{"compound": "cubic Cu2Si", "space_group": "Fm-3m", "system": "same cell size and shape as Cu2Ge", "method": "WC", "frequency of the lowest Γ-point optical mode (negative values denote imaginary frequencies) [cm^-1]": 148.9}
{"compound": "triclinic Mg2Zn3CdSe6", "space_group": "P1", "method": "PET-OMat-S (machine-learned potential)", "volume per atom [A^3/atom]": 25.7}
{"compound": "rhombohedral ordered Mg0.5Cd0.5O", "space_group": "R-3m", "method": "r²SCAN", "unit cell dimension a [Å]": 3.140, "c-axis length [Å]": 15.75, "density ρ [g/cc]": 6.248, "average distance from each atom to its closest neighbor [Å]": 2.192, "shortest interatomic distance involving Cd [Å]": 2.344}
{"compound": "Ra2Fe4AsP3", "space_group": "Amm2", "method": "r²SCAN", "volume per atom [A^3/atom]": 18.9}
{"compound": "CaMg2Ag2", "space_group": "I4/mmm", "method": "HSE", "frequency of the lowest Γ-point optical mode (negative values denote imaginary frequencies) [cm^-1]": 78.44}
{"compound": "Tl2Ga2AlAs5", "space_group": "R3m", "method": "AM05", "remark": "doubtful: it includes the strain energy of another functional's geometry", "heat of formation [eV atom⁻¹]": -0.12}
{"compound": "orthorhombic Sr2PdPtSn6", "space_group": "Amm2", "method": "GGA-PBEsol", "volume per atom [A^3/atom]": 25.7}
{"compound": "Li2PdSb", "space_group": "F-43m", "method": "PET-OMAD-S (machine-learned potential)", "bulk modulus B_0 [GPa]": 71}
{"compound": "orthorhombic In4As3Bi", "space_group": "Amm2", "method": "r²SCAN", "remark": "without LO-TO splitting", "highest Γ-point phonon frequency [cm^-1]": 209}
{"compound": "LiBrF2", "space_group": "R-3m", "method": "GGA-PBEsol", "frequency of the lowest Γ-point optical mode (negative values denote imaginary frequencies) [cm^-1]": 61.37}
{"compound": "HfNi2P2", "space_group": "P-3m1", "method": "r²SCAN", "directionally averaged bare plasma frequency [eV]": 5.393, "Drude ħω_p (ab-plane component) [eV]": 5.256, "c-axis Drude plasma frequency [eV]": 5.656, "mean ρ_0 × λ over crystal directions [10⁻¹⁶ Ω m²]": 8.193, "ρ_0λ within the basal plane [10⁻¹⁶ Ω m²]": 8.572, "ρ_0 × λ (∥ c) [10⁻¹⁶ Ω m²]": 7.527}
{"compound": "trigonal MgHg2STe2", "space_group": "P3m1", "method": "r²SCAN+SOC", "remark": "doubtful: it includes the strain energy of another functional's geometry", "heat of formation [eV atom⁻¹]": -0.58}
{"compound": "monoclinic Bi3SbTe4Br4", "space_group": "Cm", "method": "r²SCAN+D3(BJ)", "directionally averaged hole effective mass (harmonic mean) [m_0]": 0.897, "highest Γ-point phonon frequency of the simulation cell [cm^-1]": 169.3, "excess enthalpy over a mechanical mixture of P21/m SbTeBr and P21/m BiTeBr [meV/atom]": -1.506}
{"compound": "ScAlO3", "space_group": "R-3", "method": "GGA-PBEsol", "volume per atom [A^3/atom]": 10.0, "experimental value": "ScAlO3 (Pnma): volume 9.30 Å³/atom (293 K, diffraction)"}
{"compound": "rhombohedral ordered ZnSn0.5Si0.5O3", "space_group": "R3", "method": "SevenNet-l3i5+D3(BJ) (machine-learned potential)", "heat of formation [eV atom⁻¹]": -1.84}
{"compound": "cubic YPtPdIn", "space_group": "F-43m", "method": "LDA", "DOS within ~0.2 eV of E_F [states/eV per atom]": 0.461, "mean Fermi speed [10⁵ m/s]": 7.059}
{"compound": "CaRhCl6", "space_group": "R-3m", "method": "SevenNet-l3i5 (machine-learned potential)", "remark": "doubtful: it relaxed to a cell whose proportions differ from the given one's by over 8%; without LO-TO splitting", "highest Γ-point phonon frequency [cm^-1]": 306}
{"compound": "Al5P4As", "space_group": "I-4m2", "system": "at 4 GPa", "method": "GFN1-xTB (tight binding)", "volume per atom [A^3/atom]": 20.4}
{"compound": "hexagonal BaIn2P2", "space_group": "P63/mmc", "method": "r²SCAN", "frequency of the lowest Γ-point optical mode (negative values denote imaginary frequencies) [cm^-1]": 34.16, "directionally averaged lattice thermal conductivity κ_L at room temperature [W/m-K]": 7.191, "basal-plane (⊥ c) lattice thermal conductivity at room temperature [W/m-K]": 8.270, "κ_L along the c axis at room temperature [W/m-K]": 5.034, "isotopically pure lattice thermal conductivity κ_pure at room temperature, averaged over x, y and z [W/m-K]": 7.236}
{"compound": "orthorhombic Co6Zn3SiGe2", "space_group": "Cmmm", "method": "r²SCAN", "DOS within ~0.4 eV of E_F [states/eV per atom]": 0.555, "highest Γ-point phonon frequency of the simulation cell [cm^-1]": 354.0, "excess enthalpy over a mechanical mixture of P4/mmm Co2ZnSi and P4/mmm Co2ZnGe [meV/atom]": 9.651}
{"compound": "tetragonal Sr2NiO2F2", "space_group": "I4/mmm", "method": "GGA-PBEsol", "volume per atom [A^3/atom]": 13.8}
{"compound": "L12 Fe3Ga", "system": "(001) biaxial strain, ε = +1%", "method": "GGA-PBEsol", "DOS within ~0.2 eV of E_F [states/eV per atom]": 0.549, "mean Fermi speed [10⁵ m/s]": 2.631, "spin polarization ratio near the Fermi energy [%]": -4.90, "maximum atom-resolved spin moment [μB]": 2.367, "elastic strain energy [meV/atom]": 0.604, "mean in-plane normal stress in the tension-positive convention [GPa]": 0.807, "experimental value": "unstrained Fe3Ga (Fm-3m): ordered moment 1.5 μB (for Fe, 298 K, site A)"}
{"compound": "RbIn4I5", "space_group": "I4/m", "method": "r²SCAN+rVV10", "heat of formation [eV atom⁻¹]": -0.91}
{"compound": "In4NP3", "space_group": "R3m", "system": "+3% biaxial strain in the (0001) plane", "method": "r²SCAN", "unit cell dimension a [Å]": 4.143, "c-axis length [Å]": 38.87, "density ρ [g/cc]": 4.883, "average distance from each atom to its closest neighbor [Å]": 2.438, "distance from phosphorus to the closest atom in its first coordination shell [Å]": 2.542, "distance from phosphorus to the furthest atom in its first coordination sphere [Å]": 2.556}